HfSSe, two-dimensional crystal by DFT-PBE → electron affinity 5.1 eV
Ti4PtPd3Si8 [Pm] by PET-MAD-S 1.6 (machine-learned potential) → atomic volume 15 Å³/atom
WC-type niobium nitride [P-6m2] by WC → density of states within about 0.2 eV of the Fermi energy 0.115 states/eV per atom
ScCu2InO4 [P2/m], biaxially strained by -0.5% in the (001) plane by mBJ → me* 0.71 m0
lithium sulfide [Fm-3m], P = 4 GPa by PET-OMat-S+D3(BJ) (machine-learned potential) → atomic volume 13 Å³/atom [measured: Li2S (Fm-3m) at ambient pressure: volume = 15.62 Å³/atom (diffraction)]
ordered Hf0.5Zr0.5SiO4 [I-4m2], ε = +3% along [001], all other strain components zero by PET-OMat-S+D3(BJ) (machine-learned potential) → strain energy 13.22 meV/atom, uniaxial normal stress (compression negative) 12.37 GPa
ordered Sc0.5In0.5N [R-3m] by DFT-PBE → lowest zone-center optical phonon frequency (negative if imaginary) 123.8 1/cm, average ε∞ 9.254
MgSnZn2O4 [P-42m], -1.6% strain applied along the [001] axis by PBE+D3 (remark: doubtful: it includes the strain energy of another functional's geometry) → strain energy 0.540 meV/atom
Ta3Mn3Al2 [R3m] by DFT-PBE (remark: doubtful) → magnetic moment per atom 0.1 μ_B/atom
ordered Hf0.75Zr0.25S1.25Se0.75 [Cm], biaxially strained by +1% in the (100) plane by PBE+D3(BJ) → reciprocal of the direction-averaged inverse hole effective mass 0.375 m0, strain energy 2.197 meV/atom, average in-plane stress (σxx + σyy)/2 (tensile > 0) 1.498 GPa
AlBiFe2O6 [R3], -1.5% strain applied along the [0001] axis by DFT-PBEsol → me* 1.62 m0
ordered Al0.5Ga0.5P0.5As0.25Sb0.25 [Cm], biaxially strained by -0.5% in the (100) plane by PET-MAD-S 1.6 (machine-learned potential) → atomic volume 23 Å³/atom